Calculated properties

- Ag₂SbAlS₄ in I4̄, #82: BEEF-vdW computed lowest direct bandgap 1.628 eV
- MgIn2GeN4 in I-42m, -0.5% biaxial strain in the (100) plane: r²SCAN computed lowest direct bandgap 1.243 eV
- SrSn₂N₂ in R3̄m, #166: r2SCANh computed lowest direct bandgap 1.712 eV
- SrTaNO₂ in P4mm, #99, lattice fixed to that of BaTaNO₂: LDA computed lowest direct bandgap 0.721 eV [measured: unstrained SrTaNO2 (alloy, I4/mcm): band gap 2.11 eV]
- cubic trisilicon tetranitride, +3% uniaxial deformation along [111]: DD-r2SCANH computed lowest direct bandgap 5.080 eV [measured: unstrained Si3N4 (cubic spinel, Fd-3m): band gap 4.8 eV (powder, soft X-ray absorption and emission spectroscopy)]
- zinc-blende gallium mononitride, P = 8 GPa: GLLB-SC computed lowest direct bandgap 3.287 eV [measured: GaN (zincblende, F-43m) at ambient pressure: band gap 3.3 eV (0 K, direct)]
- Ag2Ga2S3Te in C2, -0.75% biaxial strain in the (010) plane: GGA-PBEsol computed lowest direct bandgap 0.725 eV
- low cristobalite (silicon(IV) oxide), ε_biax = -0.5% in the (001) plane: DD-RSH-CAM computed lowest direct bandgap 10.84 eV [measured: unstrained SiO2 (P42/mnm): optical gap 8.75 eV (single crystal, 290 K, optical absorption threshold)]
- CaInO₆I in P312, #149: LDA computed lowest direct bandgap 2.385 eV
- Cd3ZnS4 in R3m: HSE computed lowest direct bandgap 2.317 eV
- BiSb₃S₆ in Cm, #8, P = 1 GPa: HSE06+D3(BJ) computed lowest direct bandgap 0.926 eV
- Na₂CaGeCl₆ in R3, #146, ε_biax = -0.75% in the (0001) plane: HSE computed lowest direct bandgap 5.118 eV
- rock-salt ScN in Fm-3m, +3% biaxial strain in the (110) plane: HSE computed lowest direct bandgap 1.821 eV, E_strained − E_unstrained 30.70 meV/atom, avg. in-plane stress (+ = tension) 13.85 GPa [measured: unstrained ScN (rock-salt, Fm-3m): smallest direct gap 2.1 eV]
- ScY₃Ga₂N₆ in P3m1, #156, lattice fixed to that of ScIn₃Ga₂N₆: DD-RSH-CAM computed lowest direct bandgap 3.314 eV
- CuAgCdGeS₂Te₂ in C2, #5: evGW0@r2SCAN computed lowest direct bandgap 0.524 eV
- CsKH₂S₂ in Pm, #6: GW (G0W0 from HSE06) computed lowest direct bandgap 5.777 eV